Calculated properties

With HSE, we obtain for Zr8Mo (I4/mmm) a calculated band gap Eg of 0.00 eV. With HSE, we obtain for the lead titanium tin oxide PbTi2SnO6 (Fm-3m) (at 8 GPa) a calculated band gap Eg of 2.16 eV. With HSE, we obtain for the rubidium potassium copper phosphide RbKCuP (P2_1/m) a calculated band gap Eg of 1.93 eV. With GGA-PBEsol, we obtain for the yttrium scandium gallium nitride YScGaN3 (Imm2) (at 10 GPa) a calculated band gap Eg of 0.79 eV. With GGA-PBEsol, we obtain for intermetallic W6CoPtNi4 (Amm2) (-1.5% biaxial strain in the (100) plane) a calculated band gap Eg of 0.00 eV. Calculations on RbKNaAgF6 (F-43m) with HSE yield a calculated band gap Eg of 0.00 eV. With HSE, we obtain for L10 PtMn (+2.25% uniaxial strain along [100]) a calculated band gap Eg of 0.00 eV. When unstrained PtMn (P4/mmm) is measured, the band gap is 0 eV (metallic, no gap). Calculations on the indium tin antimonide InSnSb (Cm) with DFT-LDA yield a calculated band gap Eg of 0.00 eV. Calculations on oxygen (P4_2/mnm) (at 3 GPa) with r²SCAN yield a calculated band gap Eg of 1.40 eV. Calculations on the chromium tin carbide CrSn4C5 (P3m1) with r2SCAN+rVV10 yield a calculated band gap Eg of 0.00 eV. With AM05, we obtain for the niobium ruthenium oxide NbRu3O8 (C2/m) (at 5 GPa) a calculated band gap Eg of 0.00 eV. Calculations on the cadmium nickel oxide CdNiO2 (Pmmm) with HSE yield a calculated band gap Eg of 1.63 eV. With HSE, we obtain for intermetallic Pd4AuCuSn2 (Pmmm) (-4.5% biaxial strain in the (001) plane) a calculated band gap Eg of 0.00 eV. With HSE, we obtain for BaSbH (P1) a calculated band gap Eg of 0.97 eV. Calculations on Rb2SeCl4Br2 (I4/mmm) with r²SCAN yield a calculated band gap Eg of 2.24 eV. With HSE, we obtain for the potassium palladium selenide K2PdSe2 (Immm) a calculated band gap Eg of 1.67 eV. Calculations on chalcopyrite-type ZGP with r2SCAN0 yield a calculated band gap Eg of 2.75 eV. In experiments on ZnGeP2 (I-42d), the band gap is 2.2 eV. Calculations on intermetallic La2Ni2Au (Cmmm) (-0.8% biaxial strain in the (001) plane) with GGA-PBEsol yield a calculated band gap Eg of 0.00 eV. With DD-r2SCANH, we obtain for S8O (Pca21) a calculated band gap Eg of 3.84 eV. With HSE, we obtain for YP5 (P21/m) a calculated band gap Eg of 0.71 eV. With r2SCAN-L, we obtain for arsenic dioxide (Pmna) (at 1.5 GPa) a calculated band gap Eg of 0.00 eV. Calculations on MoSiGe (P3_212) (+0.75% biaxial strain in the (11-20) plane) with WC (remark: doubtful: the gap is so narrow that the bands may be crossed or inverted) yield a calculated band gap Eg of 0.02 eV. With GW (G0W0 from r2SCAN), we obtain for ZnPbHg6S8 (Pm) a calculated band gap Eg of 0.98 eV. Calculations on rhombohedral lanthanum aluminum oxide (R-3c) (+2.4% shear strain between [1-100] and [11-20]) with r2SCAN0 yield a calculated band gap Eg of 6.29 eV. When unstrained LaAlO3 (R-3c) is measured, the band gap is 5.6 eV (single crystal, optical measurement).